At the SevenNet-0 (machine-learned potential) level, CsZnBiBr₆ (space group P312) shows a formation energy of -1.16 eV/atom.
According to rev-vdW-DF2, RuGe2Al6 (space group P-62m) (remark: doubtful: it includes the strain energy of another functional's geometry) has a formation energy of -0.18 eV/atom.
At the hybrid DFT (HSE06) level, TiCuAl5 (space group P4/mmm) shows a formation energy of -0.23 eV/atom.
According to PET-MAD-S 1.6 (machine-learned potential), NbSe (space group P63/mmc) has a formation energy of -0.68 eV/atom.
At the DFT (PBEsol) level, rock-salt hafnium carbide shows a formation energy of -1.01 eV/atom. Measurements on it find a formation enthalpy of -55 kcal/mol (cubic face-centered).
At the DFT (PBEsol) level, Re₃SnGe₂ (space group P6/mmm) shows a formation energy of 0.36 eV/atom.
At the N12 level, PtMnTe₄ (space group P2/m) (remark: not the ground state; doubtful: it includes the strain energy of another functional's geometry) shows a formation energy of -0.21 eV/atom.
According to optB88-vdW, Ba₂BO₃Br (space group P321) has a formation energy of -3.04 eV/atom.
According to DFT (r2SCAN), SrAu₂GeS₂Se₂ (space group C2) has a formation energy of -0.79 eV/atom.
According to DFT (LDA), Ra₃SrTe₄ (space group Cmmm) has a formation energy of -1.67 eV/atom.
According to BLYP, Ag4SSe (space group P4mm) (remark: doubtful: it relaxed to a cell whose proportions differ from the given one's by over 8%) has a formation energy of -0.14 eV/atom.
At the DFT (PBEsol) level, Pd₂CuIn (space group P4/mmm) shows a formation energy of -0.41 eV/atom.
According to hybrid DFT (HSE06), CuNiSn (space group P4/nmm) (remark: doubtful: it includes the strain energy of another functional's geometry) has a formation energy of -0.08 eV/atom.
According to DFT (PBEsol), yttrium dialuminide (YAl₂) (space group P6/mmm) has a formation energy of -0.52 eV/atom. As measured, YAl2 (Fd-3m) has a formation enthalpy of -160 kJ/mol (give or take 0.026, at 298 K, by high-temperature Calvet calorimetry).
At the MS2 level, InGa₄P₃As₂ (space group R3m) (remark: doubtful: it includes the strain energy of another functional's geometry) shows a formation energy of -0.34 eV/atom.
According to DFT (r2SCAN), BaLaNb2O6 (space group P4/mmm) has a formation energy of -3.06 eV/atom.